| compound | space group | system | method | remark | result | measured |
|---|---|---|---|---|---|---|
| Ga2Al2GeO8 | C2/m, #12 | neutral V_Ga defect, 26-atom supercell | r²SCAN+D3(BJ)-ATM | - | total spin moment ms of the cell 3 Bohr magnetons; maximum local spin moment 0.716 Bohr magnetons | - |
| SrPbS2O6 | Pm, #6 | - | DFT (PBE) | - | mean atomic volume 15.1 Å³/atom | - |
| Na2Li4CdCl8 | I4/mmm | - | PBEsol+D3(BJ) | - | Debye characteristic temperature from elastic data 330.9 K | - |
| NaCl-type ytterbium monosulfide(0 0 1) surface | - | 11.3 Å thick | HSEsol | 4f levels left out | VBM depth below vacuum 5.68 eV | - |
| RuRhGa2 | Fm-3m, #225 | - | DFT (PBEsol) | - | E_f -0.55 eV/atom | - |
| monoclinic CoGe | C2/m | - | DFT (PBE) | doubtful: it includes the strain energy of another functional's geometry | E_f -0.21 eV/atom | - |
| L12 AuCu3(1 1 1) surface | Pm-3m, #221 | 8.6 Å thick | r2SCAN meta-GGA | doubtful | density of states N(E) averaged over approximately EF ± 0.2 eV 0.179 states/eV per atom | - |
| Mg3Ti2O7 | Cmc21, #36 | vanadium substituting for Ti, with 25% vanadium | r2SCAN meta-GGA | - | total spin moment ms of the cell 1.001 Bohr magnetons; maximum local spin moment 0.953 Bohr magnetons | - |
| Ge2BiSbTe5(0 1 0) surface | Cm, #8 | 9.2 Å thick | PET-OMat-S (machine-learned potential) | - | surface formation energy 0.14 J/m² | - |
| HfPtSi2 | Pmn21, #31 | neutral V_Pt defect, 32-atom supercell | DFT (PBEsol) | - | mean outward relaxation of the nearest neighbours around the defect -0.049 Å; greatest distance moved by any host atom 0.121 Å | - |
| TaNb3P4 | Pm | neutral Nb vacancy (site 2 of 3), 32-atom cell | r2SCAN meta-GGA | - | density of states N(E) averaged over approximately EF ± 0.4 eV 0.518 states/eV per atom | - |
| TiAlC2 | R-3m, #166 | - | PET-OMAD-S (machine-learned potential) | - | E_f -0.16 eV/atom | - |
| Fe2CoNi(0 1 0) surface | Cm, #8 | 7.5 Å thick | r²SCAN+rVV10 | - | work function Φ 4.23 eV | - |
| SnGe | Imm2, #44 | As_Ge defect (site 2 of 5), with 10% arsenic | DFT-LDA | - | density of states N(E) averaged over approximately EF ± 0.4 eV 0.198 states/eV per atom | - |
| half-Heusler TiPtGe(1 1 0) surface | - | 10.4 Å thick | DFT-LDA | doubtful: the gap is so narrow that the bands may be crossed or inverted | computed minimum direct band gap 0.135 eV | - |
| CdCl2-type nickel chloride | - | free-standing 2D crystal, 4-layer | rev-vdW-DF2 | - | cleavage energy 0.25 J/m² | - |
| HfMoSe3Te | P3m1, #156 | neutral Te_Hf defect, 24 atoms per supercell, pure elements as reference | r²SCAN+rVV10 | - | defect formation energy 3.88 eV | - |
| Mg2SSe | R3m, #160 | - | DFT (PBEsol) | - | computed largest gap near EF 2.575 eV; computed energy gap between occupied and unoccupied states 2.575 eV | - |
| MgSnN2 (magnesium tin nitride) | P3m1, #156 | (11-20)-oriented surface, 6.9 Å thick | vdW-DF2 | - | E_vac − E_CBM 4.89 eV | - |
| Sn3Ge2SiN8 | Pm | neutral Sn-on-Ge antisite (site 1 of 2), 28-atom cell, from the pure elements | r²SCAN+rVV10 | doubtful: it includes the strain energy of another functional's geometry | defect formation energy 0.54 eV | - |
| In3GaSe2S2 | P3m1, #156 | P_S defect (site 2 of 2), 1 out of 8 | PBE+D3(BJ) | - | cell parameter a 3.916 Å; c-axis lattice parameter 15.85 Å; average distance from the impurity site to the 3 nearest atoms 2.510 Å; relative variation of the volume per atom -0.840 % | - |
| ScGaN2(11-20) surface | P3m1, #156 | 5.1 Å thick | DFT (PBE) | - | VBM depth below vacuum 4.35 eV | - |
| CaSn3Se2S2 | P4/mmm, #123 | - | MACE-MPA-0+D3(BJ) (machine-learned potential) | - | E_f -0.93 eV/atom | - |
| MnBi2Se2Te2 | R-3m | sheet, 2 layers | DFT-LDA | - | E_vac − E_CBM 4.63 eV | - |
| rhombohedral aluminum carbide(11-20) surface | R-3m, #166 | 5.0 Å thick | DFT (PBE) | - | E_vac − E_CBM 4.37 eV | - |
| KNbO3 (potassium niobate) | Pm-3m, #221 | - | SevenNet-0 (machine-learned potential) | - | mean atomic volume 13.4 Å³/atom | KNbO3 (P4mm): volume = 12.98 Å³/atom (diffraction) |
| CrSiTe3 (chromium silicon telluride) | R-3, #148 | free-standing 2D crystal, layer count 1 | HSE06 hybrid DFT | - | VBM depth below vacuum 5.32 eV | - |
| Ag2CuAl(0 1 0) surface | Cm, #8 | 4.4 Å thick | r2SCAN meta-GGA | - | work function Φ 4.31 eV | - |
| Mg4SeTe3(0 1 0) surface | Cm, #8 | 4.5 Å thick | DFT (PBE) | - | computed E_gap 2.91 eV | - |
| anti-K2NiF4-type Ca4P2O(1 0 0) surface | - | 9.0 Å thick | PBEsol0 | - | computed E_gap 2.05 eV | - |
| InGaSSe | - | neutral Se vacancy in a sheet, 36-atom cell, from the pure elements | optB86b-vdW | doubtful: it includes the strain energy of another functional's geometry | defect formation energy 2.76 eV | - |
| ScZrGa2Ge2(0 1 0) surface | Amm2, #38 | 7.7 Å thick | DFT-LDA | - | density of states N(E) averaged over approximately EF ± 0.2 eV 0.512 states/eV per atom | - |